Simulation summary

formula, symmetry, system, theory, computed smallest direct gap [eV], experiment
tetragonal Ge5Si, No. 119, "(100) facet, film thickness: 4.0 Å, termination: H", GGA-PBE, 1.829, -
rhombohedral GeBi2Te4, No. 160, -, rev-vdW-DF2, 0.375, GeBi2Te4 (R-3m): band gap 0.2 eV
orthorhombic In2AlN3, No. 36, "(100) facet, 15.4 Å thick", PBE+D4, 0.796, -
orthorhombic Cs3BrI2, No. 65, "(100) facet, 12.6 Å thick", GGA-PBEsol, 3.379, -
rhombohedral AlBNAs, No. 160, "(11-20) facet, 6.5 Å thick", HSE06@PBE, 2.058, -
cotunnite HfO2, No. 62, "(001) facet, 9.8 Å thick", r²SCAN, 4.429, bulk HfO2 (phase not stated): smallest direct gap 5.9 eV
orthorhombic Sb2Se3, No. 62, -, PBE+D3, 0.813, "smallest direct gap 1.17 eV (orthorhombic, 298 K)"
B1 PbS, -, "(001) facet, 15.1 Å thick", HSE06@PBE, 1.276, "bulk PbS (rocksalt, Fm-3m): smallest direct gap 0.41 eV (300 K, direct)"
half-Heusler TiNiSn, No. 216, -, GGA-PBE, 1.199, -
In6Te3Se2S, Cm, "sheet, 2 layers", HSE, 1.492, -
wurtzite CdTe, No. 186, "(10-10) facet, 4.0 Å thick", HSE06@PBE, 2.469, "CdTe (wurtzite, P63mc): band gap 1.53 eV (nanostructure, micro-photoluminescence)"
orthorhombic Ge2N2O, No. 36, -, PBE0@PBE, 5.206, -
2H-ZnS, -, "(10-10) facet, 13.1 Å thick", GLLB-SC, 3.916, "bulk ZnS (2H, P63mc): band gap 3.91 eV (2 K, gap at Gamma)"
orthorhombic Th2CeO6, No. 71, "(001) facet, 11.7 Å thick", HSE, 3.335, -
rhombohedral Mg2BeCd2Te5, No. 160, "(11-20) facet, 9.0 Å thick", GGA-PBE, 1.932, -
monoclinic ordered Hf0.5Ti0.5Se2, No. 11, "(010) facet, 7.7 Å thick", GLLB-SC, 1.609, -
InAl2P3, -, "(010)-oriented film, roughly 12 Å in thickness, a {110} face of the cubic parent, outermost phosphorus substituted with antimony", LAK, 1.330, -
trigonal ZrMo2O8, No. 164, -, PBE0@PBE, 5.690, -
MgO, F-43m, "(110) surface, 4.9 Å film", GGA-PBE, 2.782, bulk MgO (Fm-3m): band gap 7.77 eV
wurtzite CdS, -, -, PBEsol+D3, 1.360, band gap 2.42 eV (hexagonal)
Ge3Si, P3m1, -, HSE, 0.660, -
alpha-WO3, No. 130, "(100) facet, 13.4 Å thick", HSE, 2.163, "bulk WO3 (P21/c): smallest direct gap 3.5 eV (direct optical gap, photoelectrochemical)"
Ge-IV, -, "(110) facet, film thickness: 7.4 Å, termination: H", GGA-PBEsol, 0.585, -
1T-SnSe2, -, -, PBE+D3(BJ), 0.805, "smallest direct gap 1.62 eV (CdI2 type, single crystal, 300 K, forbidden direct transitions, optical absorption edge)"